Computed values

GeSi3 in R3m, -1.6% biaxial strain in the (0001) plane
functional: DFT-LDA
volume per atom: 20.0 Å3/atom

tetragonal NiTi2 in No. 139, -1.2% biaxial strain parallel to (001)
functional: DFT-LDA
volume per atom: 13.5 Å3/atom
expt.: unstrained NiTi2 (Fd-3m): volume 15.11 Å³/atom (diffraction)

cubic Mg3O4Zn in No. 215
functional: r2SCAN meta-GGA
volume per atom: 11.8 Å3/atom

orthorhombic AuCsMgTe2 in No. 67
functional: r2SCAN+SOC
volume per atom: 36.3 Å3/atom

tetragonal GaGeKS4 in No. 82
functional: optB88-vdW
volume per atom: 25.8 Å3/atom

tetragonal CaCo2SbSi in No. 107, -2.4% biaxial strain parallel to (001)
functional: HSE06 hybrid DFT
volume per atom: 16.4 Å3/atom

rhombohedral AuF6Y in No. 148
functional: r2SCAN meta-GGA
remark: doubtful: it relaxed to a cell whose proportions differ from the given one's by over 8%
volume per atom: 15.9 Å3/atom

Nb8Al in Fmmm
functional: r2SCAN meta-GGA
volume per atom: 17.8 Å3/atom